DFT results

Within HSE06+D3, SrSeO3 (strontium selenite) in Pnma is found to have a net moment of 0.00 μB/atom.
GaInMgTe4 in I-4 was studied in r2SCAN meta-GGA, where its volume equals 34.8 Å³/atom.
Sn2Ga2S5 in Pna21 was studied in Boltzmann equation in r²SCAN, where its share of the lattice thermal conductivity that is tunnelling between modes at 300 K by the Boltzmann equation in r2SCAN equals 13.87 % and its mean width of the phonons, as a share of their frequency, in r2SCAN at 300 K equals 2.2 %.
Bi2La4O in I4/mmm was studied in r2SCAN meta-GGA, where its mean ε2 of the transitions between bands from 800 to 2500 nm equals 21.7, its mean absorption of a small sphere in water from 700 to 1350 nm equals 10.5 μm² per μm³ and its mean absorption of a small sphere in water from 400 to 700 nm equals 14.4 μm² per μm³.
Within r2SCAN meta-GGA, MgAuIn in F-43m is found to have an energy of formation of -0.46 eV/atom.
the Pt4Si (111) surface in P4/nmm was studied in r2SCAN meta-GGA, where its work function equals 5.21 eV.
Within anisotropic Eliashberg theory in r²SCAN, Nb4BaO6 in P4/mmm is found to have a superconducting temperature by anisotropic Eliashberg theory in r2SCAN, with any correction for spin-orbit coupling of 0.0 K.
Ga2Mg2SrN4 in P4/m was studied in r2SCAN meta-GGA, where its density equals 4.78 g/cm³, its energy above competing phases equals -31 meV/atom and its cohesive energy equals 4.17 eV/atom. Experimentally, Ga2Mg2SrN4 (tetragonal, I4/m) has a density of 4.77 g/cm³ (173 K, calculated from X-ray cell).
Within DFT (PBEsol), Au2Mn in I4/mmm is found to have a mean spin polarisation of a current that phonons alone scatter of 69 %, a largest spin polarisation along any direction of a current that phonons alone scatter of 91 %, a size of the mean spin polarisation of a current that phonons alone scatter of 69 % and a phonon-limited resistivity at 300 K along the best direction of 3.86 μΩ cm.
Within Boltzmann equation in PET-MAD, on a structure that the potential relaxed and DFT didn't, scheelite-type calcium molybdate (temperature: 300) is found to have a share of the lattice thermal conductivity that is tunnelling between modes at 300 K by the Boltzmann equation in a learned potential of 11.40 %, a share of the heat-carrying phonons' scattering that is by four-phonon collisions at 300 K by the Boltzmann equation in a learned potential of 6.1 %, a free path beyond which half of the heat is carried at 300 K by the Boltzmann equation in a learned potential of 11.9 nm, a lattice thermal conductivity along a at 300 K by the Boltzmann equation in a learned potential of 3.65 W/(m K), a lattice thermal conductivity along b at 300 K by the Boltzmann equation in a learned potential of 3.65 W/(m K) and a lattice thermal conductivity along c at 300 K by the Boltzmann equation in a learned potential of 3.16 W/(m K). In experiments on it, the thermal conductivity is 3.95 W/(m K) (in the basal plane, 295 K, quoted from Flournoy and Brixner 1965) and the thermal conductivity is 3.82 W/(m K) (along c, 295 K, quoted from Flournoy and Brixner 1965).
calcium metagermanate perovskite in Pnma was studied in r2SCAN meta-GGA, where its depth of absorption at 30.4 nm by TDDFT equals 13.0 nm, its depth of absorption at 58.4 nm by TDDFT equals 7.6 nm, its reflectance at 30.4 nm by TDDFT equals 3.57 % and its reflectance at 58.4 nm by TDDFT equals 11.9 %.
Within r2SCAN meta-GGA, Al2NbTiGe2 in Amm2 is found to have a volume of 16.1 Å³/atom.
Within r²SCAN+U, Mo2CaO4 in Fd-3m is found to have a free path beyond which half of the heat is carried at 300 K by the Boltzmann equation in r2SCAN+U of 61.2 nm, a share of the heat-carrying phonons' scattering that is by four-phonon collisions at 300 K by the Boltzmann equation in r2SCAN+U of 13.0 % and a rise in the lattice thermal conductivity in r2SCAN+U at 300 K with one isotope of each element of 3.2 %.
Within HSE06 hybrid DFT, Ba4Ta2O9 in C2/c is found to have an energy of formation of -3.03 eV/atom.
AgLa2P2O in C2/m was studied in HSE06 hybrid DFT, where its energy of formation equals -1.82 eV/atom.
Within r²SCAN+rVV10, the (103) surface of Y2Ga in Pnma is found to have a surface energy of 1.33 J/m2.
Within HSEsol, Zn2SiTe4 in I-4 is found to have a net moment of 0.00 μB/atom.
Within r2SCAN meta-GGA, Sr2Rh12Bi7 in P-6 is found to have a width of the hyperbolic range of photon energy of 0.00 eV, a chroma C* of 6, a lightness L* of 78, a redness a* of 0.00, a yellowness b* of 6 and a least plasma energy over polarisations of 1.36 eV.
Hf2ZrN4 in Pnma was studied in r2SCAN meta-GGA, where its density equals 9.78 g/cm³, its energy above competing phases equals -9 meV/atom and its cohesive energy equals 7.23 eV/atom.
Within isotropic Eliashberg theory in r²SCAN, ZrNb5C4 in C2/m is found to have a superconducting temperature by isotropic Eliashberg theory in r2SCAN, with any correction for spin-orbit coupling of 0.8 K.
wolframite indium tantalate (gap: HSE06, wavelength: 589, thickness: 500) was studied in r2SCAN meta-GGA, where its computed Kane energy of the transition across the least direct gap equals 0.18 eV.
Within r²SCAN+rVV10, Al5Ir2Ac in Immm is found to have a density of 8.17 g/cm³, an energy above competing phases of -19 meV/atom, a cohesive energy of 5.54 eV/atom and a states at Fermi level of 0.40 per eV per atom.
Sr(N3)2 (strontium azide) in Fddd was studied in a fit to the RPA's screening (on r²SCAN's bands), where its inverse range of the screening equals 1.34 Å⁻¹.
Within r2SCAN meta-GGA, La2Si2O7 (lanthanum disilicate) in C2/m is found to have a net moment of 0.00 μB/atom.
ordered Sr0.5Ca0.5O2 in C2 was studied in DD-RSH-CAM with spin-orbit coupling, where its computed excess of the least direct gap over the band gap by DD-RSH-CAM equals 0.53 eV.
Ga2SiSe in I-42d was studied in r²SCAN with the gap of HSE06, with independent particles, where its film's extinction coefficient k at 365 nm equals 1.36 and its film's refractive index n at 365 nm equals 3.87.
Within r²SCAN+rVV10, BiLuSe2 in R-3m is found to have an energy of formation of -1.26 eV/atom.
Within isotropic Eliashberg theory in r²SCAN, Sr2Ag3Al in Cm is found to have a superconducting temperature by isotropic Eliashberg theory of 0.2 K.
BeGeAsP in Cc was studied in perturbation theory (r²SCAN), where its electronic permittivity, as AMSET was given it equals 10.4.
Be2SnGeSb4 in I-4 was studied in r2SCAN meta-GGA, where its lattice thermal conductivity in its best direction at 300 K by the Boltzmann equation in r2SCAN equals 23.28 W/(m K).
Within r2SCAN meta-GGA, TaMgLaSrO6 in Pc is found to have a volume of 12.7 Å³/atom.
Within r2SCAN meta-GGA, the RuY2O6 (011) surface in P21/c is found to have a surface energy of 0.78 J/m2.